Simulation summary

compound & symmetry & case & theory & remark & result & measured \\
\hline
Cs2AgBiCl6 double perovskite & Fm-3m & -2.4% biaxial strain in the (001) plane & DFT-r2SCAN & - & atomic volume 30.8 A^3/atom & unstrained Cs2AgBiCl6 (Fm-3m): volume 31.43 Å³/atom (293 K, diffraction) \\
Y$_2$Sc$_3$In$_2$N$_7$ & R3m & biaxial ε$_∥$ = -1.5%, (0001) plane & DFT-PBEsol & without LO-TO splitting & top zone-centre optical mode 619 1/cm & - \\
PbSi$_5$ & C2/m & - & DFT-PBEsol & - & lowest optical-branch frequency at the BZ center (negative for an imaginary mode) 35.35 1/cm & - \\
Al$_2$InP$_3$ & P6$_3$22 & - & PET-OMat-S (machine-learned potential) & - & highest Γ-point phonon frequency of the simulation cell 337.8 1/cm; energy of mixing ΔE$_{mix}$ (reference states: AlP and InP, both in space group P63/mmc) 71.27 meV/atom & - \\
Sn$_2$TiS$_2$Se$_4$ & P-3m1 & biaxial ε$_∥$ = -1.5%, (0001) plane & rVV10 & - & lowest optical-branch frequency at the BZ center (negative for an imaginary mode) -78.85 1/cm & - \\
γ-indium(II) selenide & R3m & +3.38% shear deformation between [1-100] and [11-20] & rVV10 & - & lowest optical-branch frequency at the BZ center (negative for an imaginary mode) 37.33 1/cm & - \\
Sr$_2$BN$_2$I & R-3m & - & DFT-r2SCAN & - & m$_e$* 0.40 m0 & - \\
Li4SSe & P4/mmm & - & DFT (LDA) & - & Debye temperature Θ$_D$ from the average sound velocity 473.0 K & - \\
LiCd$_2$InTe$_2$Se$_2$ & Fmm2 & - & DFT-PBEsol & - & polycrystalline longitudinal sound velocity 3.188 km/s; transverse acoustic velocity v$_T$ in polycrystalline form 1.587 km/s; Debye temperature Θ$_D$ from the average sound velocity 170.7 K & - \\
HfZrZnN & C2/m & - & DFT-PBEsol & - & electronic density of states near the Fermi level (within about 0.4 eV) 0.433 states/eV per atom; Voigt–Reuss–Hill shear modulus 74.67 GPa; Hill-averaged Young's modulus 191.1 GPa; highest Γ-point phonon frequency of the simulation cell 574.9 1/cm; energy of mixing ΔE$_{mix}$ (reference states: Hf$_2$ZnN and Zr$_2$ZnN, both in space group R-3m) -8.975 meV/atom; Poisson's ratio (Voigt–Reuss–Hill average) 0.279 & - \\
ordered Ga$_{0.75}$Al$_{0.25}$P$_{0.25}$As$_{0.75}$ & Pmm2 & biaxially strained by +1.5% in the (001) plane, cell otherwise fixed & DFT-r2SCAN & - & static dielectric constant κ 12.6 & - \\
KLi$_2$As & R3m & - & DFT-r2SCAN & - & atomic volume 25.3 A^3/atom & - \\